{"formula": "TiSrLiH₆", "sg": "F4̄3m, cubic", "case": "under uniaxial strain of -1% in the [111] direction", "xc": "PET-OMat-S+D3(BJ) (machine-learned potential)", "atomic volume [Å³ per atom]": 12.0}
{"formula": "β-CrPO₄", "sg": "Cmcm, orthorhombic", "case": "under biaxial strain of +3% in the (001) plane", "xc": "MACE-MPA-0 (machine-learned potential)", "remark": "not the ground state", "atomic volume [Å³ per atom]": 11.2, "experiment": "unstrained CrPO4 (Imma): volume = 11.74 Å³/atom (diffraction)"}
{"formula": "tetragonal SiS₂", "case": "under biaxial strain of +0.75% in the (001) plane", "xc": "DFT (LDA)", "atomic volume [Å³ per atom]": 20.9, "experiment": "unstrained SiS2 (I-42d): volume = 21.34 Å³/atom (diffraction)"}
{"formula": "Al₄ZnMgO₈", "sg": "F4̄3m, cubic", "case": "under biaxial strain of +2.4% in the (001) plane", "xc": "DFT-PBEsol", "atomic volume [Å³ per atom]": 9.8}
{"formula": "ScGa₂N₃", "sg": "P6₃mc, hexagonal", "case": "under uniaxial strain of +2.4% in the [112̄0] direction", "xc": "DFT-PBE", "atomic volume [Å³ per atom]": 12.8}
{"formula": "AlInScN₃", "sg": "P3m1, trigonal", "xc": "PET-MAD-S 1.6 (machine-learned potential)", "atomic volume [Å³ per atom]": 10.7}
{"formula": "Nb₄AsP₃", "sg": "Pmm2, orthorhombic", "case": "under biaxial strain of -2% in the (001) plane", "xc": "DFT-PBEsol", "atomic volume [Å³ per atom]": 15.6}
{"formula": "ZnTi₃", "sg": "Pm3̄m, cubic", "xc": "DFT (LDA)", "atomic volume [Å³ per atom]": 15.0}
{"formula": "Fe₂BaS₄", "sg": "I4/m, tetragonal", "case": "under uniaxial strain of -1.5% in the [001] direction", "xc": "DFT (LDA)", "atomic volume [Å³ per atom]": 18.5}
{"formula": "LiTaO3", "sg": "Pm-3m", "xc": "DFT-PBE", "atomic volume [Å³ per atom]": 12.4, "experiment": "LiTaO3 (R3c): volume = 10.57 Å³/atom (293 K, diffraction)"}
{"formula": "TiSc₃N₄", "sg": "Pm3̄m, cubic", "xc": "WC", "atomic volume [Å³ per atom]": 10.7}
{"formula": "AlIn₄As₅", "sg": "I4̄m2, tetragonal", "case": "under uniaxial strain of -0.8% in the [100] direction", "xc": "DFT-PBEsol", "atomic volume [Å³ per atom]": 27.0}